black P (space group Cmce), -1.5% uniaxial strain along [100] | rVV10 | volume: 20.4 Å³ per atom; vs expt.: unstrained P (Cmce): volume = 19.03 Å³/atom (293 K, diffraction)
PbSe2 (space group No. 140) | rMS-RPBEl | volume: 27.7 Å³ per atom
AlClS (space group No. 12) | rev-vdW-DF2 | volume: 23.6 Å³ per atom
Br2Cl2CsInRb2 (space group No. 10) | r2SCAN meta-GGA | volume: 39.8 Å³ per atom
CoNiP (space group No. 129) | HSE06 hybrid DFT | volume: 10.8 Å³ per atom
Sr2Au3Pb (space group R-3m) | r²SCAN-L | volume: 25.6 Å³ per atom
Br2KLi4N (space group No. 166) | r2SCAN meta-GGA | volume: 18.2 Å³ per atom
AlIn3S6 (space group No. 8), under an applied pressure of 2 GPa | HSE06+D3 | volume: 21.5 Å³ per atom
HfV2In4 (space group I4/mmm) | r²SCAN-L | volume: 19.4 Å³ per atom
AlCdPSe (space group No. 160) | GAM | volume: 24.9 Å³ per atom
BeHgS2 (space group Cm), -0.75% biaxial strain in the (001) plane | PET-OMat-S (machine-learned potential) | volume: 19.5 Å³ per atom
monoclinic HfO2 (space group No. 14), under an applied pressure of 6 GPa | HSE06 hybrid DFT | volume: 11.0 Å³ per atom; vs expt.: HfO2 (P21/c) at ambient pressure: volume = 11.53 Å³/atom (diffraction)
GeHfO8Si2 (space group No. 71) | MS0 | volume: 9.4 Å³ per atom
C4MoNb7 (space group No. 156) | r2SCAN meta-GGA | volume: 13.9 Å³ per atom
Cd3Hg3S3Se2Te (space group No. 8) | r²SCAN+rVV10 | volume: 27.9 Å³ per atom
Rh2Ta (space group No. 63), (010)-plane biaxial strain: -3.6% | HISS | volume: 14.3 Å³ per atom
C6Hf4NbV (space group No. 12) | r2SCAN meta-GGA | volume: 11.7 Å³ per atom
CoNiSc2Zn2Zr2 (space group No. 107) | DFT (PBEsol) | volume: 16.6 Å³ per atom
AsAu2S4Sb (space group No. 1), (010)-plane biaxial strain: -2% | DFT (PBEsol) | volume: 23.7 Å³ per atom
HgTe (space group F-43m), -1% uniaxial strain along [111] | SG4 | volume: 34.4 Å³ per atom; vs expt.: unstrained HgTe (F-43m): volume = 33.70 Å³/atom (diffraction)
B4 MgSe, uniaxial strain ε = +1.5% along [11-20] | DFT (PBEsol) | volume: 26.3 Å³ per atom
RuV3 (space group No. 63) | r2SCAN meta-GGA | volume: 13.2 Å³ per atom
MgAl2O4 spinel (space group Fd-3m), -1.2% uniaxial strain along [111] | r2SCAN meta-GGA | volume: 9.4 Å³ per atom; vs expt.: unstrained MgAl2O4 (Fd-3m): volume = 9.42 Å³/atom (diffraction)
Bi2OSr4 (space group No. 107) | TM | volume: 31.2 Å³ per atom
Ag2Pd3PtS6 (space group No. 164), under an applied pressure of 8 GPa | B1WC | volume: 16.4 Å³ per atom
Hg2InKSe4 (space group No. 23) | PET-OMAD-S (machine-learned potential) | volume: 30.2 Å³ per atom
CdSe6Zn5 (space group No. 156) | r2SCAN meta-GGA | volume: 23.7 Å³ per atom
h-BN (space group No. 194), (0001)-plane biaxial strain: -2.4% | r²SCAN+rVV10 | volume: 8.3 Å³ per atom; vs expt.: unstrained BN (P63/mmc): volume = 9.04 Å³/atom (diffraction)
CuO8PtRu2 (space group No. 71) | OFR2 | volume: 10.4 Å³ per atom
CsLi2RbSe2 (space group No. 99) | OFR2 | volume: 27.0 Å³ per atom
cubic Cu3N, (110)-plane biaxial strain: +2.4% | MACE-MPA-0 (machine-learned potential) | volume: 14.2 Å³ per atom; vs expt.: unstrained Cu3N (Pm-3m): volume = 13.87 Å³/atom (diffraction)
PbS2 (space group No. 58) | sX-LDA | volume: 27.0 Å³ per atom